| Formula | Space group | System | Functional | Average volume per atom [Å3/atom] | observed |
|---|---|---|---|---|---|
| Ta2Nb3Pt | No. 65 | - | HSE | 17 | - |
| MnPd2 | No. 62 | - | MACE-MPA-0 (machine-learned potential) | 15 | - |
| InGa3P2Sb2 | No. 35 | - | r²SCAN | 26 | - |
| AuCu2GaS4 | I-42m | +2% biaxial strain in the (001) plane | MS-PBEl | 20 | - |
| Zn3Al3Si2TaO14 | No. 150 | - | r2SCAN-L | 11 | - |
| V10MnCuSi4 | No. 121 | - | BEEF-vdW | 13 | - |
| Ti3Ru2In3 | No. 189 | - | r²SCAN | 18 | - |
| ZrAuGa | No. 187 | - | GGA-PBEsol | 18 | - |
| HgPb2SnTe4 | No. 10 | - | r²SCAN | 32 | - |
| YLu2Au3 | No. 123 | - | LAK | 23 | - |
| SrAuBi | No. 109 | - | PET-MAD-S 1.6 (machine-learned potential) | 31 | SrAuBi (P63/mmc): volume = 28.80 Å³/atom (diffraction) |
| Al2Ti2O7 | C2/c | +1.5% uniaxial strain along [001] | r²SCAN | 12 | - |